CrMn5Mo4Ni2 [No. 12] by r2SCAN => calculated bandgap 0.0 eV
AgPdSc2 [No. 225] by HSE06 => calculated bandgap 0.0 eV
Y3GaAl3P7 [R3m], on the lattice of In3GaAl3P7 by evGW0@r2SCAN => calculated bandgap 1.8 eV
Br3CsHg [No. 221] by TPSS => calculated bandgap 0.0 eV; vs observed: Br3CsHg (trigonal noncentrosymmetric, P32): band gap 3.0 eV (powder, UV-vis diffuse reflectance)
Au3BiO6 [No. 65], fixed Cu3BiO6 cell by r2SCAN => calculated bandgap 0.0 eV
Ag3LaYZn [No. 8], +2% (100) biaxial strain by WC => calculated bandgap 0.0 eV
GaPd2Y4Zn [No. 166], fixed Y4Cu2ZnGa cell by HSEsol => calculated bandgap 0.0 eV
tantalum trisulfide (TaS3) [No. 11] by r2SCAN+D3(BJ) (remark: doubtful: a missing or small moment may come from starting with too little spin, or none) => calculated bandgap 0.0 eV; vs observed: TaS3 (orthorhombic, C2221): band gap 0.14 eV (Peierls gap 2Δ of the charge-density-wave state)
Fe3Pd4 [No. 12] by BEEF-vdW => calculated bandgap 0.0 eV
lead iodide (PbI2) [No. 62] by GW (G0W0 from r2SCAN) => calculated bandgap 3.1 eV; vs observed: PbI2 (hexagonal, P-3m1): band gap 2.3 eV (300 K, direct)
As4CaIr4La [No. 123], +3% (001) biaxial strain by HSE06 => calculated bandgap 0.0 eV
krypton (Kr) [No. 229], pressure: 2 GPa by rVV10 => calculated bandgap 6.9 eV; vs observed: Kr (solid) at ambient pressure: band gap 11.6 eV (between occupied and unoccupied single-particle bands)